Simulation summary

Nb3SeI7 [P63mc, #186], at 2 GPa by PET-OMAD-S+D3(BJ) (machine-learned potential) -> atomic volume 27 Å3/atom
SnSSe [P21/m, #11], +1.6% biaxial strain in the (100) plane by PBE+D3(BJ) -> atomic volume 24 Å3/atom
AlPO4 [I-4] by DFT (r2SCAN) -> atomic volume 15 Å3/atom [lab value: volume = 12.94 Å³/atom (diffraction)]
calcium manganese selenide CaMn2Se4 [Fd-3m, #227] by MACE-MPA-0 (machine-learned potential) -> atomic volume 25 Å3/atom
cobalt nickel silicide CoNi3Si8 [Pmmm, #47], +3.6% uniaxial strain along [001] by DFT (PBEsol) -> atomic volume 13 Å3/atom
chromium sulfide bromide [Pmmn, #59], at 6 GPa by rev-vdW-DF2 -> atomic volume 19 Å3/atom
Li3Fe3NbO8 [R-3m] by DFT (PBE) -> atomic volume 10 Å3/atom
potassium mercury bismuth antimonide K2Hg2BiSb [P-6m2, #187] by WC -> atomic volume 35 Å3/atom
gallium aluminum antimonide Ga5AlSb6 [P3m1, #156], -1.5% biaxial strain in the (11-20) plane by DFT (PBEsol) -> atomic volume 28 Å3/atom
PbGeO2 [Cmc21, #36] by rev-vdW-DF2 -> atomic volume 17 Å3/atom
Nb3AsP2 [Fdd2, #43] by PET-OMat-S (machine-learned potential) -> atomic volume 17 Å3/atom
rock-salt TiN [Fm-3m], at 9 GPa by DFT (PBE) -> atomic volume 9 Å3/atom [lab value: TiN (Fm-3m) at ambient pressure: volume = 9.49 Å³/atom (diffraction)]
intermetallic YAg5 [P6/mmm, #191] by MACE-MPA-0 (machine-learned potential) -> atomic volume 21 Å3/atom
half-Heusler ScNiSb by DFT (PBE) -> atomic volume 19 Å3/atom
ordered Ga0.25Al0.75N [P-43m, #215], at 8 GPa by MS2 -> atomic volume 10 Å3/atom
titanium monosilicide [P4/nmm, #129] by DFT (r2SCAN) -> atomic volume 15 Å3/atom